DFT results

r2SCAN, from the Fermi surface gives Hf2NbSb (I-4) an average plasma frequency of 1.72 eV.
HSE06 gives demicheleite-(Cl) (BiSCl) (Pnma) a calculated min. direct gap of 2.97 eV. As measured, it has a band gap of 1.9 eV (powder).
HSE06 gives RbTlAl$_2$Te$_4$ (I422, #97) a calculated min. direct gap of 2.91 eV.
r2SCAN+rVV10 predicts that Tl$_4$SnSe$_3$ (I4/mcm, #140) has an atomic volume of 27.8 Å³ per atom.
optB86b-vdW gives CuC$_2$N$_3$ (Cmcm, #63) an atomic volume of 13.4 Å³ per atom.
an independent-particle absorption spectrum (r2SCAN+rVV10, shifted to HSE06's gap) predicts that GaTeCl (Pnnm, #58) (gap: HSE06, wavelength: 589, thickness: 500) has a calculated optical absorption edge minus bandgap of 0.15 eV and a variation of the optical absorption onset with polarisation of 0.21 eV.
r2SCAN+rVV10 predicts that cubic CdIn$_2$S$_4$ has a heat of formation of -0.82 eV atom⁻¹.
r2SCAN gives Ho$_2$MgTiO$_6$ (P2$_1$, #4) a heat of formation of -3.59 eV atom⁻¹.
r2SCAN+U predicts that LiNi3O4 (I4/mmm) (remark: the magnetic order is undecided) has a maximum on-site magnetic moment of 1.65 μB, a μ$_{0M}$ of 0.00 T, a magnitude of the spin polarization at the Fermi level of 0.0 % and a magnetic energy difference ΔE = E$_{other}$ − E$_{FM}$ (lowest-energy other order) of -11 meV per magnetic atom.
DD-r2SCANH with spin-orbit coupling gives ZnTiN$_2$ (I$\bar{4}$2d, #122) a calculated energy gap of 2.88 eV.
r2SCAN+rVV10 predicts that LiBa$_2$AlS$_4$ (P2$_1$/m, #11) has a conduction-band effective mass of 0.50 mₑ.
r2SCAN+rVV10 gives CsSbCl6 (R-3) a total magnetic moment per atom of 0.00 μB per atom.
r2SCAN with independent particles and LDA's gap predicts that Mg$_2$ZrS$_4$ (Cmmm, #65) (gap: own, wavelength: 589, thickness: 500) has an independent-particle electronic dielectric constant of 7.64.
r2SCAN gives SrAl$_7$P (I4mm, #107) a heat of formation of -0.16 eV atom⁻¹.
r2SCAN gives Sr(PF6)Cl (Pnma) an atomic volume of 15.0 Å³ per atom.
phonons alone in r2SCAN, at 300 K predicts that AuCd$_3$ (Pm$\bar{3}$m, #221) has a r2SCAN electron mean free path at 300 K of 13.5 nm.
PBEsol gives MgPt$_2$Zn (P4/mmm, #123) a resistivity of a square wire of width 8 nm at 300 K of 14.3 uOhm cm.
r2SCAN gives Ce$_2$N$_2$S (P$\bar{3}$m1, #164) a heat of formation of -1.96 eV atom⁻¹.
r2SCAN predicts that FeRuP$_8$ (C2, #5) has a heat of formation of -0.42 eV atom⁻¹.
HSE06 predicts that KBi (P2$_1$2$_1$2$_1$, #19) has a calculated energy gap of 0.90 eV.
r2SCAN gives YbAl$_2$S$_4$ (Cccm, #66) a crystal density of 3.90 g/cm³, an energy relative to the most stable decomposition products of 1 meV atom⁻¹ and an atomization energy per atom of 4.59 eV atom⁻¹.
PBEsol predicts that Mg6AuGa2 (P-62m) has a crystal density of 4.55 g/cm³ and a Fermi-level density of states of 0.37 per eV per atom.
r2SCAN gives RbSrBi2O6 (P4/mmm) an atomic volume of 15.4 Å³ per atom.
r2SCAN predicts that La2ZnSnO6 (R-3) has a crystal density of 7.10 g/cm³, an energy relative to the most stable decomposition products of 38 meV atom⁻¹ and an atomization energy per atom of 5.72 eV atom⁻¹.